{"formula": "Ga4As3P", "sg": "P-43m", "xc": "GGA-PBEsol", "average volume per atom [Å³ per atom]": 22.0}
{"formula": "AlGaF6", "sg": "R-3", "xc": "rVV10", "average volume per atom [Å³ per atom]": 11.3}
{"formula": "Nb3N5", "sg": "Cmcm", "xc": "PET-OMAD-S (machine-learned potential)", "average volume per atom [Å³ per atom]": 12.7}
{"formula": "ScSbSeTe2", "sg": "R3m", "xc": "PBE+D3(BJ)", "average volume per atom [Å³ per atom]": 27.7}
{"formula": "AlSb", "sg": "F-43m", "xc": "PBEsol+D3(BJ)", "average volume per atom [Å³ per atom]": 28.2, "lab value": "volume = 28.86 Å³/atom (diffraction)"}
{"formula": "Sn3CGe2", "sg": "F222", "xc": "GGA-PBEsol", "average volume per atom [Å³ per atom]": 23.8}
{"formula": "CuAg5GaSn", "sg": "Amm2", "xc": "r²SCAN", "average volume per atom [Å³ per atom]": 17.2}
{"formula": "Sn3MgO4", "sg": "Amm2", "xc": "PBE+D3(BJ)", "average volume per atom [Å³ per atom]": 17.3}
{"formula": "BaMgGe", "sg": "P4/nmm", "xc": "MACE-MPA-0 (machine-learned potential)", "average volume per atom [Å³ per atom]": 29.2, "lab value": "volume = 28.42 Å³/atom (diffraction)"}
{"formula": "Ni2Cu2AlIn3", "sg": "I4mm", "xc": "SevenNet-0 (machine-learned potential)", "average volume per atom [Å³ per atom]": 15.5}
{"formula": "tetragonal hafnium(IV) oxide", "xc": "MACE-MPA-0 (machine-learned potential)", "average volume per atom [Å³ per atom]": 11.3, "lab value": "HfO2 (P21/c): volume = 11.53 Å³/atom (diffraction)"}
{"formula": "MgZnHF3", "sg": "Cmcm", "xc": "PET-MAD-S 1.6 (machine-learned potential)", "average volume per atom [Å³ per atom]": 10.7}